Simulation summary

Crystal	Symmetry	System	Theory	Remark	Result	experiment
trigonal Cr2N (dichromium nitride)	P-31m, No. 162	-	DFT (r2SCAN)	-	cell volume per atom 10.3 A^3/atom	volume 9.97 Å³/atom (diffraction)
clausthalite (lead selenide)	-	-	vdW-DF3-opt2	-	formation energy per atom -0.56 eV/atom	formation enthalpy -102.9 kJ/mol (298 K)
tetragonal Tl2CdSnSe4	I-42m, No. 121	-	rVV10	-	formation energy per atom -0.44 eV/atom	-
trigonal BaCu2GeS4	P3121, No. 152	-	HSE06+D3	-	calculated Eg (direct) 2.68 eV	band gap 2.47 eV (powder)
kieserite-type FeSO4·H2O	-	-	BEEF-vdW	-	cell volume per atom 10.8 A^3/atom	volume 10.12 Å³/atom (298 K, diffraction)
γ-CsPbI3	Pnma	-	PBE0	-	a 9.060 Å; b-axis lattice constant 12.569 Å; lattice parameter c 8.661 Å	a = 8.864, b = 12.484, c = 8.578 Å (295 K, diffraction, on the paper's own axes)
sulvanite (Cu3VS4)	-	-	optB86b-vdW	-	cell volume per atom 19.2 A^3/atom	volume 19.59 Å³/atom (diffraction)
ilmenite (iron(II) titanate)	-	-	r²SCAN+D3	-	bulk elastic modulus 206 GPa	bulk modulus 177 GPa (ilmenite, isothermal, K' fixed at 4, high-pressure X-ray diffraction)
orthorhombic perovskite silver niobate	Pbcm, No. 57	with r2SCAN cell and atomic positions	evGW0	-	calculated Eg (direct) 3.75 eV	band gap 2.8 eV (polycrystal, UV-vis absorption)
zircon terbium vanadate	-	-	PBE0	4f levels left out	calculated Eg (direct) 5.36 eV	-
orthorhombic LiEuPSe4	Ama2, No. 40	-	DFT (PBEsol)	-	formation energy per atom -0.91 eV/atom	-
spinel manganese thiochromite	Fd-3m, No. 227	-	vdW-DF3-opt2	-	net spin moment 0.14 μB per atom	net moment 0.176 μB/atom (roughly, in a non-collinear structure of the Yafet–Kittel type, at 1.8 K, by SQUID magnetometry, on a single crystal)
PdSn2	I41/acd	-	revPBE+D3	-	formation energy per atom -0.39 eV/atom	formation enthalpy -150 kJ/mol (at 300 K, by direct drop calorimetry)
orthorhombic PbVO3Cl	Pnma, No. 62	-	DFT (r2SCAN)	-	cohesive energy E_coh 4.95 eV/atom	-
Re2C	P63/mmc	-	r²SCAN0	-	a 2.829 Å; lattice parameter c 9.758 Å	a = 2.842, c = 9.858 Å (powder XRD)
1T-vanadium(II) chloride	-	-	BEEF-vdW	-	spin magnetic moment of V 2.46 μ_B	-